PBE0@PBE run on BiInI2Br4 (P1), sheet, 2 layers finished: electron affinity = 4.04 eV
MACE-MPA-0 (machine-learned potential) run on hexagonal NbSe2 (P63/mmc, No. 194), neutral Se vacancy defect (site 2 of 2), 36-atom cell, Nb-rich (remark: doubtful: it includes the strain energy of another functional's geometry) finished: formation energy = 1.47 eV
SCAN run on 2H-SiC(10-10), 16.0 Å film, hydrogen-capped finished: theoretical band gap = 2.91 eV [measured: bulk SiC (2H, P63mc): band gap = 3.3 eV]
PET-OMat-S (machine-learned potential) run on Ga4PAsSb2 (Cm), (010) surface, 6.2 Å film finished: surface energy = 0.51 J/m²
r2SCAN run on monoclinic Ta3Ge4Si2(001) (C2, No. 5), 20.0 Å film finished: density of states within about 0.2 eV of the Fermi level = 0.512 states/eV per atom
LDA run on TiO2(B) (C2/m) finished: volume = 11.5 Å³ per atom [measured: TiO2 (P42/mnm): volume = 10.41 Å³/atom (diffraction)]
PBEsol run on tetragonal TaSiAs (P4/nmm, No. 129), Ta-site Hf, 1 in 8 finished: substitution energy = -0.64 eV
r2SCAN run on ilmenite-type ZnGeO3(11-20), 10.0 Å film finished: electron affinity = 5.18 eV